{"formula": "Rb2LiTaO4", "sg": "I-4", "xc": "hybrid DFT (HSE06)", "computed band gap [eV]": 5.76}
{"formula": "CaCuI3", "sg": "No. 164", "xc": "hybrid DFT (HSE06)", "computed band gap [eV]": 3.20}
{"formula": "Ba2PtH6", "sg": "I4/mmm", "xc": "hybrid DFT (HSE06)", "computed band gap [eV]": 2.01}
{"formula": "Rb3NiO2(O2)2", "sg": "No. 2", "xc": "r2SCAN+U", "computed band gap [eV]": 0.51}
{"formula": "tetragonal BiCoO3", "sg": "No. 99", "lab value": "band gap = 1.7 eV (tetragonal perovskite, powder, soft X-ray emission and absorption)", "xc": "hybrid DFT (HSE06)", "computed band gap [eV]": 2.94}
{"formula": "chalcopyrite ZnGeP2", "sg": "No. 122", "lab value": "band gap = 2.1 eV (chalcopyrite)", "xc": "r2SCANh", "computed band gap [eV]": 1.92}
{"formula": "RbBe2F5", "sg": "No. 150", "xc": "hybrid DFT (HSE06)", "computed band gap [eV]": 9.37}
{"formula": "Hg7O6Cl2", "sg": "No. 2", "xc": "r2SCAN+D4", "computed band gap [eV]": 1.80}
{"formula": "PbSnF6", "sg": "No. 148", "xc": "hybrid DFT (HSE06)", "computed band gap [eV]": 6.79}
{"formula": "K6MgSi8", "sg": "No. 205", "xc": "hybrid DFT (HSE06)", "computed band gap [eV]": 2.58}
{"formula": "Mo3PoTe5", "sg": "No. 143", "case": "spin-restricted", "xc": "r2SCAN+D4", "computed band gap [eV]": 0.37}
{"formula": "NaAgAs2S4", "sg": "No. 1", "xc": "DFT (r2SCAN)", "computed band gap [eV]": 1.31}
{"formula": "RbInSn2Se6", "sg": "No. 1", "xc": "hybrid DFT (HSE06)", "computed band gap [eV]": 2.21}
{"formula": "LiB3O5", "sg": "No. 33", "xc": "hybrid DFT (HSE06)", "computed band gap [eV]": 9.83}
{"formula": "Hg3AsSe4Br", "sg": "No. 186", "lab value": "band gap = 2.1 eV (optical absorption)", "xc": "hybrid DFT (HSE06)", "computed band gap [eV]": 1.91}
{"formula": "MgClF", "sg": "No. 129", "xc": "hybrid DFT (HSE06)", "computed band gap [eV]": 6.13}